DFT results

* In2Ga6N7Sb [Pm]: PBEsol lattice constant a 5.310 Å, lattice constant b 3.197 Å, lattice constant c 13.49 Å
* BaGaGeH [P3m1]: HSE06 lattice constant a 4.335 Å, lattice constant c 5.233 Å, density 5.473 g/cm³, mean distance to the nearest neighbour 2.151 Å, shortest distance between two atoms 1.733 Å [experimental value: a = 4.334, c = 5.189 Å (diffraction)]
* TaNbV2N4 [P-6m2]: r²SCAN lattice constant a 2.876 Å, lattice constant c 10.74 Å
* SrY2Ag2Al7 [R-3m]: r²SCAN lattice constant a 5.613 Å, lattice constant c 26.52 Å
* Be2Zr [Cmmm]: r²SCAN lattice constant a 3.815 Å, lattice constant b 6.606 Å, lattice constant c 3.250 Å, density 4.430 g/cm³, mean distance to the nearest neighbour 2.380 Å, mean distance from Zr to its 12 nearest neighbours 2.737 Å [experimental value: Be2Zr (P6/mmm): density = 4.429 g/cm³ (X-ray density)]
* SnCdSe2 [P4/mmm], Ga substituting for Cd, 1 in 8: r²SCAN lattice constant a 4.139 Å, lattice constant c 5.841 Å, mean distance from the doped site to its 6 nearest neighbours 3.027 Å, change in volume per atom -0.071 %
* CuCdBi [F-43m]: PBEsol lattice constant a 6.416 Å, density 9.679 g/cm³, mean distance to the nearest neighbour 2.778 Å, mean distance from Cd to its 4 nearest neighbours 2.778 Å
* NbSi [P213], tantalum-for-niobium substitution (TaNb), 1 in 16: r²SCAN lattice constant a 5.042 Å, mean distance from the doped site to its 13 nearest neighbours 2.882 Å, change in volume per atom -0.100 %
* D024 TiPd3 [P63/mmc], hafnium-for-titanium substitution (HfTi) (site 1 of 2), 1 in 12: r²SCAN lattice constant a 5.516 Å, lattice constant c 9.015 Å, mean distance from the doped site to its 12 nearest neighbours 2.786 Å, change in volume per atom 0.621 %
* Ag2Cu3 [P4/nmm], Cd substituting for Ag (13-fold site), 1 in 16: r²SCAN lattice constant a 2.909 Å, lattice constant c 16.39 Å, mean distance from the doped site to its 13 nearest neighbours 2.870 Å, change in volume per atom 0.419 %
* Mn3Co4Pt [P-4m2]: r²SCAN (remark: doubtful) lattice constant a 3.675 Å, lattice constant c 7.410 Å
* In4NP2As [Pm], tin-for-arsenic substitution (SnAs), 1 in 4: r²SCAN lattice constant a 7.092 Å, lattice constant b 4.008 Å, lattice constant c 7.171 Å, mean distance from the doped site to its 4 nearest neighbours 2.760 Å, change in volume per atom 1.331 %
* Pt4Ni [C2/m]: PBEsol lattice constant a 4.734 Å, lattice constant b 2.728 Å, lattice constant c 11.15 Å, density 19.54 g/cm³, mean distance to the nearest neighbour 2.632 Å, mean distance from Pt to its 12 nearest neighbours 2.741 Å
* La3Pt2 [R-3], Lu substituting for La (10-fold site), 1 in 18: r²SCAN lattice constant a 9.073 Å, lattice constant c 17.44 Å, mean distance from the doped site to its 10 nearest neighbours 3.235 Å, change in volume per atom -1.164 %
* MgHfN2 [I41/amd]: HSE06 lattice constant a 4.397 Å, lattice constant c 9.122 Å
* Ni6ZnGa8 [R-3]: r²SCAN lattice constant a 6.961 Å, lattice constant c 14.53 Å, density 7.966 g/cm³, mean distance to the nearest neighbour 2.415 Å, shortest distance between two atoms 2.409 Å